DFT results

KAgCoO2 in P-1, no. 2 / PBE+U / enthalpy of formation: -1.03 eV per atom
M'-YTaO4 in P2/c / r²SCAN / lattice parameter along the a axis: 5.121 Å / lattice constant b: 5.466 Å / unit cell dimension c: 5.311 Å / volumetric mass density: 7.507 g/cm3 / average nearest-neighbor distance: 1.979 Å / interaxial angle β in the conventional cell: 96.45 ° [observed: a = 5.295, b = 5.46, c = 5.108 Å (M' monoclinic, 300 K, P2/a setting, powder XRD, on the paper's own axes); YTaO4 (M' monoclinic, P2/c): density = 7.55 g/cm³ (lightly doped phosphor)]
PtNiCu2 in C2/m, -1.5% biaxial strain in the (010) plane / EAM (force field) / strain energy per atom: 4.822 meV per atom / mean in-plane stress σ_∥ (positive = tensile): -4.474 GPa
ordered W5Ge0.5Si2.5 in Fmm2, no. 42, +3.6% uniaxial strain parallel to [010] / r2SCAN+rVV10 / density of electronic states g(E) within roughly 0.4 eV on either side of the Fermi level: 0.526 states/eV per atom
Ge2SSe in Pmm2 / GGA-PBE / volumetric mass density: 4.769 g/cm3 / average nearest-neighbor distance: 2.582 Å / lattice parameter along the a axis: 3.863 Å / lattice constant b: 5.590 Å / unit cell dimension c: 4.133 Å / mean bond length between the Ge site and its 6 nearest neighbours: 2.832 Å
ordered MoSe0.75Te1.25 in Pm, no. 6, pressure: 8 GPa / rev-vdW-DF2 (remark: doubtful: the average over energy may be far from the value at the Fermi level itself, and can even change the other way) / density of electronic states g(E) within roughly 0.4 eV on either side of the Fermi level: 0.346 states/eV per atom
GePbC in P3m1, no. 156 / MACE-MPA-0 (machine-learned potential) / lowest zone-center optical phonon frequency (negative if imaginary): 23.15 cm^-1
rock-salt SrTe in Fm-3m / HSE06@PBE / theoretical smallest direct gap: 3.320 eV [observed: smallest direct gap = 3.6 eV (optical spectroscopy)]
gallium phosphide (GaP), (001) plane strained biaxially by -3%, remaining dimensions unchanged / PET-OMat-S (machine-learned potential) / lowest zone-center optical phonon frequency (negative if imaginary): 369.6 cm^-1
ordered Mg0.5Zn0.5Se in R-3m, no. 166, -2% uniaxial strain parallel to [0001] / WC (remark: doubtful: the gap is so narrow that the bands may be inverted) / average electron effective mass: 0.21 mₑ
ordered Sc2Se1.5Te1.5 in P2/m, no. 10 / PET-OMAD-S+D3(BJ) (machine-learned potential) / average volume per atom: 24.3 Å^3/atom
ordered HgS0.5Se0.5 in P-4m2, no. 115 / PBE+D4 / incompressibility: 51 GPa
SnSb2Te4, sheet, uniaxial strain ε_yy = +6%, y in-plane and ⊥ shortest lattice vector / PBE0@PBE / valence band maximum below the vacuum level: 5.28 eV
Li5Mn2Ni5O12 in C2 / PBE+U / lattice parameter along the a axis: 5.047 Å / lattice constant b: 8.832 Å / unit cell dimension c: 9.708 Å / interaxial angle β in the conventional cell: 100.0 °
GaSbSeTe2, sheet / GGA-PBEsol (remark: doubtful) / work function φ: 4.45 eV
α-tin / revTPSS / incompressibility: 42 GPa [observed: bulk modulus = 43 GPa (diamond cubic (alpha))]
GaAl2N3 in I-4m2, no. 119 / GGA-PBE / average volume per atom: 11.2 Å^3/atom
boron nitride (BN), sheet / LDA / CBM depth below vacuum: 1.48 eV
TiMo2Co2Si3 in Cmcm, no. 63, pressure: 4 GPa / r2SCAN+rVV10 / density of electronic states g(E) within roughly 0.4 eV on either side of the Fermi level: 0.408 states/eV per atom
MgCuO2 in Amm2, no. 38 / HSE06 / theoretical E_g: 0.00 eV
Cd2SnMgO4 in Pmm2, no. 25 / GGA-PBE / volumetric mass density: 5.499 g/cm3 / average nearest-neighbor distance: 2.088 Å / lattice parameter along the a axis: 3.576 Å / lattice constant b: 7.461 Å / unit cell dimension c: 4.888 Å / mean bond length between the Mg site and its 4 nearest neighbours: 2.006 Å
Ni3GeSi2 in P21/m, +1% biaxial strain in the (001) plane / GGA-PBEsol / maximum first-shell bond length around germanium: 2.734 Å / (001) out-of-plane strain: -1.088 %
GaSe in P-6m2, -1.2% uniaxial strain along [11-20] / PET-OMAD-S+D3(BJ) (machine-learned potential) / average volume per atom: 22.7 Å^3/atom [observed: unstrained GaSe (P-6m2): volume = 24.14 Å³/atom (diffraction)]
indium nitride (InN), (10-10) plane strained biaxially by -3%, remaining dimensions unchanged / GFN1-xTB (tight binding) (remark: without LO-TO splitting) / maximum zone-center phonon frequency (no LO-TO splitting): 462 cm^-1 [observed: InN (F-43m): highest zone-centre phonon = 457 cm⁻¹ (film, Raman scattering)]